Crystal & Symmetry & System & Functional & Remark & Result & experiment \\
\hline
Ga$_{3}$NP$_{2}$ & P6$_{3}$mc & - & PBEsol & - & lowest ω$_{opt}$(Γ) (< 0 if imaginary) 48.53 1/cm & - \\
NbPt2 & Immm & +1.6% biaxial strain in the (001) plane & SOGGA11 & - & theoretical energy gap 0.00 eV & - \\
Al3P2As & Imm2 & -1.6% biaxial strain in the (001) plane & PBEsol & - & volume 21.0 Å3/atom & - \\
ordered Cs$_{0.5}$Rb$_{0.5}$K$_{0.5}$Na$_{0.5}$S & Pmm2 & - & MACE-MPA-0+D3(BJ) (machine-learned potential) & - & volume 31.1 Å3/atom & - \\
Zn$_{5}$MgNi & P4/mmm & lattice fixed to that of NiAgZn$_{5}$ & PBEsol & - & theoretical energy gap 0.00 eV & - \\
Nb$_{2}$Cu$_{4}$TlKS$_{8}$ & Pm & - & PBEsol & - & volume 22.5 Å3/atom & - \\
B1 indium nitride & - & +1.5% [110] uniaxial strain & GFN1-xTB (tight binding) & - & lowest ω$_{opt}$(Γ) (< 0 if imaginary) 246.8 1/cm & - \\
SrCa3F8 & Pm-3m & - & HSE06 & - & theoretical energy gap 9.23 eV & - \\
BaSrZn2SiGa & P3m1 & - & r2SCAN & - & (ρλ)_avg over directions 22.19 10⁻¹⁶ Ω m²; basal-plane resistivity scaling figure of merit (ρ$_{0λ}$) 15.82 10⁻¹⁶ Ω m² & - \\
CuAgCa$_{2}$P$_{2}$ & P-6m2 & - & vdW-DF2 & - & volume 21.4 Å3/atom & - \\
LaNaOS & P4/nmm & - & r2SCAN & - & ΔH$_{f}$ -2.58 eV/atom & - \\
magnesium orthogermanate & P-3m1 & - & r²SCAN+D3(BJ)-ATM & - & theoretical lowest direct bandgap 4.300 eV & Mg2GeO4 (spinel, Fd-3m): optical gap = 5.1 eV (film, spectroscopic ellipsometry) \\
SnInAgZr & Pmmm & - & vdW-DF-cx & - & ΔH$_{f}$ -0.32 eV/atom & - \\
Nb$_{5}$Al & Cmmm & at 7.5 gigapascals & r2SCAN & - & cell parameter a 4.432 angstrom; lattice parameter b 13.53 angstrom; c 3.388 angstrom; crystal density 8.035 g/cm^3; mean nearest-neighbor separation 2.770 angstrom; ⟨d⟩ from the Al site to its 8 NNs 2.820 angstrom & - \\
In$_{4}$AlP$_{4}$Bi & Imm2 & - & r²SCAN+SOC & - & volume 26.7 Å3/atom & - \\
KAlSe2 & C2 & - & PBEsol & - & ΔH$_{f}$ -1.08 eV/atom & - \\
Al$_{3}$Ag$_{2}$Ti & Pm & lattice fixed to that of TiCu$_{2}$Al$_{3}$ & LDA & - & density of states within about 0.2 eV of the Fermi energy 0.346 states/eV per atom & - \\
WVZrSnS8 & P-1 & - & SevenNet-l3i5 (machine-learned potential) & - & lowest ω$_{opt}$(Γ) (< 0 if imaginary) -141.9 1/cm & - \\
aluminum arsenide & P4$_{2}$/mnm & - & RS-DDH & - & theoretical lowest direct bandgap 2.240 eV & AlAs (zincblende, F-43m): smallest direct gap = 3.14 eV (300 K, transmission) \\
CoAuIn4 & P4/mmm & - & HSE06 & - & density of states within about 0.2 eV of the Fermi energy 0.476 states/eV per atom & - \\
Ta2WMoN4 & Amm2 & - & PET-OMat-S (machine-learned potential) & - & volume 10.6 Å3/atom & - \\
Pd7Pb & I4/mmm & - & PET-OMAD-S (machine-learned potential) & without LO-TO splitting & maximum zone-center phonon frequency (no LO-TO splitting) 211 1/cm & - \\
iridium & R-3m & - & GFN1-xTB (tight binding) & - & volume 15.4 Å3/atom & Ir (Fm-3m): volume = 14.15 Å³/atom (diffraction) \\
GaPSSe$_{3}$ & P1 & - & PBEsol & without LO-TO splitting & maximum zone-center phonon frequency (no LO-TO splitting) 501 1/cm & - \\